According to DFT-PBEsol, Ta₂Se₃ [No. 11] (-0.75% biaxial strain in the (100) plane) has a density of states within about 0.2 eV of the Fermi level of 0.364 states/eV per atom, an energy relative to the unstrained cell of 1.305 meV/atom and a mean in-plane stress, positive in tension of -1.510 GPa.
According to RS-DDH, BeMnS₂ [No. 122] has an onset of strong absorption (10 per μm) of 4.170 eV, a reflectance at 589 nm of 16.38 %, a refractive index at 589 nm of 2.360, an extinction coefficient at 589 nm of 0.000, a refractive index at 193 nm of 2.888 and an extinction coefficient at 193 nm of 0.794.
According to vdW-DF3-opt1, K₂InH₅ [No. 123] has a bulk modulus of 19 GPa.
According to DFT (r2SCAN), cubic trihafnium tetranitride [No. 220] (+2.4% uniaxial strain along [111]) has a volume of 10.9 Å³ per atom. As measured, unstrained Hf3N4 (I-43d) has a volume of 10.75 Å³/atom (diffraction).
At the MS0 level, LuAuSi [No. 187] (+2.25% uniaxial strain along [0001], other dimensions held) shows a density of states within about 0.2 eV of the Fermi level of 0.226 states/eV per atom, an energy relative to the unstrained cell of 1.682 meV/atom and a uniaxial stress, positive in tension of 2.148 GPa.
At the hybrid DFT (HSE06) level, CdSn₃Se₄ [No. 166] (remark: doubtful: the gap is so narrow that the bands may be crossed or inverted) shows a theoretical smallest direct gap of 0.143 eV.
According to DFT (r2SCAN), Na₂AlH₅ [No. 123] (+3.6% biaxial strain in the (110) plane) has a mean electron mass of 0.45 electron masses.
According to hybrid DFT (HSE06), NbCr2Se5S [Cm] (+1% uniaxial strain along [010]) has a theoretical band gap of 0.00 eV.
According to PET-OMAD-S (machine-learned potential), NbMoIr₆ [No. 187] has an elastic constant C44 of 160.2 GPa, a Poisson's ratio (Hill average) of 0.276, a longitudinal speed of sound in a polycrystal of 5.464 km/s, a transverse speed of sound in a polycrystal of 3.038 km/s and an elastic Debye temperature of 414.1 K.
According to HSE06+D3(BJ), AgSbS₁₆F₆ [No. 15] (at 2 GPa) has a lowest optical phonon at the zone centre (negative if imaginary) of 29.82 cm⁻¹.
At the vdW-DF2 level, Au₂SiSe₂S [No. 36] shows a theoretical smallest direct gap of 1.364 eV.
According to r2SCAN+D3(BJ), Nb2Mo3Se10 [Cm] (remark: doubtful: the average over energy may be far from the value at the Fermi level itself, and can even change the other way) has a density of states within about 0.4 eV of the Fermi level of 0.280 states/eV per atom.
According to DFT (r2SCAN), scheelite-type lutetium vanadate (+1.5% shear strain between [001] and [100]) has a mean distance to the nearest neighbour of 1.823 Å, a shortest distance from V to its first shell of neighbours of 1.727 Å and a longest distance from V to its first shell of neighbours of 1.731 Å.
According to DFT-PBEsol, Ba₂SnSb₂ [No. 71] has an energy of formation of -0.83 eV per atom.
At the DFT (r2SCAN) level, Pb₂Pt₂SSe₃ [No. 99] shows a density of states within about 0.2 eV of the Fermi level of 0.381 states/eV per atom.
According to PET-OMat-S (machine-learned potential), Sc₂TiZnN [No. 123] has a bulk modulus of 118 GPa.
At the PET-OMat-S (machine-learned potential) level, InGaSb₂ [No. 123] (+3% uniaxial strain along [110]) shows an energy relative to the unstrained cell of 6.786 meV/atom and a uniaxial stress, positive in tension of 2.557 GPa.
At the r2SCAN+D3(BJ) level, CaCuAuSn2 [P1] (remark: doubtful: it includes the strain energy of another functional's geometry) shows an energy relative to the P2/c order of 2.173 meV/atom.
At the PET-OMat-S (machine-learned potential) level, CaNiSi₂ [No. 166] shows a bulk modulus of 80 GPa.
At the DFT (r2SCAN) level, a 2D sheet of indium(II) sulfide (InS) shows a theoretical band gap of 2.23 eV.
At the r2SCAN+rVV10 level, IrNi₃Pt₆Al₂ [No. 156] shows a density of states within about 0.4 eV of the Fermi level of 1.079 states/eV per atom.
At the PET-OMAD-S (machine-learned potential) level, AlGaNAs [No. 25] (Pmm2 order with 67% unlike pairs) shows a volume of 16.1 Å³ per atom.
At the HISS level, BaPt2Si [P63/mmc] shows a volume of 22.7 Å³ per atom.
According to MACE-MPA-0 (machine-learned potential), LaFeIrSi₂ [No. 119] has a bulk modulus of 133 GPa.
According to DFT-PBEsol, WC-type molybdenum monocarbide has an elastic Debye temperature of 818.5 K. Experimentally, MoC (phase not stated) has a Debye temperature of 620 K.
According to vdW-DF-cx, RhCo [No. 12] has a net moment of 0.80 μB per atom.
At the PET-MAD-S 1.6 (machine-learned potential) level, MgSn₂HgTe₄ [No. 10] shows a shear modulus (Hill average) of 17.24 GPa, a Young's modulus (Hill average) of 45.61 GPa, a Poisson's ratio (Hill average) of 0.323, a longitudinal speed of sound in a polycrystal of 3.130 km/s, a transverse speed of sound in a polycrystal of 1.600 km/s and an elastic Debye temperature of 171.8 K.
At the DFT-PBEsol level, body-centered tetragonal indium metal (+2% uniaxial strain along [001]) shows a volume of 25.7 Å³ per atom. Measurements on unstrained In (I4/mmm) find a volume of 26.14 Å³/atom (diffraction).
According to hybrid DFT (HSE06), In3GaAl4SbAs7 [Pm] (+1.2% biaxial strain in the (100) plane) has a volume of 26.0 Å³ per atom.
According to DD-r2SCANH, Ba₂GaNbO₆ [No. 225] has a theoretical band gap of 5.52 eV.
According to DFT (r2SCAN), B1 cadmium(II) sulfide (at 5 GPa) has a volume of 19.3 Å³ per atom. Measurements on CdS (F-43m) at ambient pressure find a volume of 24.81 Å³/atom (diffraction).
At the SevenNet-0 (machine-learned potential) level, MnPt₃ [No. 123] (+0.8% biaxial strain in the (001) plane) shows a volume of 14.1 Å³ per atom. Experiment gives unstrained MnPt3 (Pm-3m) a volume of 14.83 Å³/atom (diffraction).